Simulation summary

Q: What does DFT-PBE give for B1 BaS (-1% biaxial strain parallel to (001))?
A: The volume is 33.5 Å³ per atom.
Experiment gives unstrained BaS (Fm-3m) a volume of 32.58 Å³/atom (diffraction).

Q: What does optB88-vdW give for Hf₂CP (R-3m)?
A: The volume is 15.2 Å³ per atom.

Task: estimate the MS2 result for zinc-blende GaAs (F-43m) (+3% biaxial strain in the (111) plane).
Answer: volume 23.5 Å³ per atom
When unstrained GaAs (F-43m) is measured, the volume is 22.59 Å³/atom (diffraction).

Task: estimate the DFT-PBEsol result for ScNi₂ (Fd-3m).
Answer: volume 13.2 Å³ per atom
As measured, it has a volume of 13.84 Å³/atom (diffraction).

Task: estimate the BLYP result for WMo₂ (P-3m1).
Answer: volume 16.5 Å³ per atom

Q: What does LAK give for MgCdSe₂ (P-4m2)?
A: The volume is 28.4 Å³ per atom.

Q: What does GFN1-xTB (tight binding) give for Ge₂SiC (P-4m2)?
A: The volume is 18.0 Å³ per atom.

Q: What does DFT-PBEsol give for In₃AlP₄ (P3m1)?
A: The volume is 24.1 Å³ per atom.

Q: What does DFT-PBE give for Ag (Fm-3m)?
A: The volume is 17.8 Å³ per atom.
Experimentally, Ag (Fm-3m) has a volume of 17.05 Å³/atom (293 K, diffraction).

Task: estimate the DFT-r2SCAN result for hcp Mg (P63/mmc).
Answer: volume 22.4 Å³ per atom
Measurements on it find a volume of 23.79 Å³/atom (diffraction).

Q: What does PET-MAD-S 1.6 (machine-learned potential) give for MgZnO₂ (R3m) (+0.75% biaxial strain parallel to (0001))?
A: The volume is 11.9 Å³ per atom.

Task: estimate the DFT-PBEsol result for W2Mo (P-3m1).
Answer: volume 15.6 Å³ per atom